| Compound | Symmetry | Theory | Volume [Å³ per atom] | lab value |
|---|---|---|---|---|
| Ba₃In₄Bi₂ | C2/m, no. 12 | r2SCAN+rVV10 | 35.0 | - |
| C₁₂H₁₂Na₂O₁₄Rb₂ | P1̄, no. 2 | r2SCAN+rVV10 | 10.7 | volume = 11.22 Å³/atom (300 K, diffraction) |
| Tl₃Cu₂Br₄Cl₂ | I4/mmm, no. 139 | r2SCAN+rVV10 | 28.4 | - |
| YSc₅Au₆ | Immm, no. 71 | r²SCAN | 20.0 | - |
| La₄Sb₂PN₂ | C2/m, no. 12 | r2SCAN+rVV10 | 29.3 | - |
| FeV₂O₆ | C2/m, no. 12 | r2SCAN+U | 11.3 | - |
| C₁₂H₈Br₂CoN₄ | Pnnm, no. 58 | r2SCAN+rVV10 | 12.5 | - |
| TiTaV₂Ge₂ | P4mm, no. 99 | r²SCAN | 15.1 | - |
| K₃NaMg₂Sn₂ | Pm, no. 6 | r²SCAN | 37.2 | - |
| NiRuTe4 | P21/c | r²SCAN | 22.7 | - |
| Cs2PbNpS4 | P2/m | r2SCAN+rVV10 | 30.6 | - |
| NaCrVF₆ | P3̄1c, no. 163 | r2SCAN+U | 12.8 | - |
| KLi₂Np₃S₈ | R3m, no. 160 | r2SCAN+rVV10 | 24.8 | - |
| Ba₂GaSn₆ | Fm3̄m, no. 225 | r²SCAN | 31.2 | - |
| CeBC | P2₁2₁2₁, no. 19 | r²SCAN | 14.3 | - |
| LiAmW₂O₈ | P2/c, no. 13 | r²SCAN | 12.8 | - |